{"formula": "monoclinic InTe", "sg": "No. 12", "case": "-1.5% biaxial strain in the (001) plane", "xc": "LDA", "remark": "doubtful: the gap is so narrow that the bands may be crossed or inverted", "calculated minimum direct band gap [eV]": 0.168, "observed": "unstrained InTe (I4/mcm): band gap 0.22 eV (polycrystal, optical absorption)"}
{"formula": "TaNb2N3", "sg": "Cm", "xc": "GGA-PBEsol", "E_f [eV/atom]": -1.37}
{"formula": "cubic TaMn2Al", "sg": "No. 225", "xc": "GGA-PBE", "calculated bandgap [eV]": 0.00}
{"formula": "Be3CaO4", "sg": "I-42m", "xc": "PET-OMat-S (machine-learned potential)", "volume [Å³ per atom]": 9.0}
{"formula": "L21 ScAg2In", "xc": "CHGNet 0.3.0 (machine-learned potential)", "volume [Å³ per atom]": 19.7, "observed": "volume 18.97 Å³/atom (diffraction)"}
{"formula": "tetragonal LiAlPb2O6", "sg": "No. 123", "xc": "GGA-PBE", "volume [Å³ per atom]": 14.6}
{"formula": "orthorhombic SrEu", "sg": "No. 65", "case": "+1.5% shear strain between [010] and [001]", "xc": "r²SCAN", "average DOS within approximately ±0.4 eV of the Fermi level [states/eV per atom]": 1.478, "largest atomic spin magnetic moment [Bohr magnetons]": 7.296}
{"formula": "rhombohedral Nb3V2N5", "sg": "No. 166", "case": "at 4 GPa", "xc": "GGA-PBE", "average DOS within approximately ±0.2 eV of the Fermi level [states/eV per atom]": 0.630}
{"formula": "CdZn3Te4", "sg": "Cm", "case": "at 12 GPa", "xc": "GGA-PBE", "conduction-band effective mass [m0]": 0.24}
{"formula": "rhombohedral ordered Hg0.5Cd0.5Te", "sg": "No. 160", "xc": "Stillinger-Weber (force field)", "relative energy vs. P-4m2 ordering [meV per atom]": 0.011}
{"formula": "tetragonal Hf2GeSiO8", "sg": "No. 82", "xc": "LDA", "remark": "doubtful", "E_f [eV/atom]": -3.23}
{"formula": "monoclinic HgBiO2", "sg": "No. 11", "xc": "r²SCAN", "average DOS within approximately ±0.2 eV of the Fermi level [states/eV per atom]": 0.091}
{"formula": "monoclinic In2Ga2AlP5", "sg": "No. 8", "case": "-2% biaxial strain in the (010) plane", "xc": "PET-OMat-S (machine-learned potential)", "volume [Å³ per atom]": 22.3}
{"formula": "monoclinic ordered Mg0.6Zn0.4S", "sg": "No. 12", "xc": "GGA-PBEsol", "volume [Å³ per atom]": 16.8}
{"formula": "monoclinic TaNb5AsP5", "sg": "No. 8", "xc": "GGA-PBEsol", "average DOS within approximately ±0.4 eV of the Fermi level [states/eV per atom]": 0.256}
{"formula": "monoclinic AuCuPb4Sn4", "sg": "No. 5", "xc": "MACE-MPA-0 (machine-learned potential)", "E_f [eV/atom]": 0.00}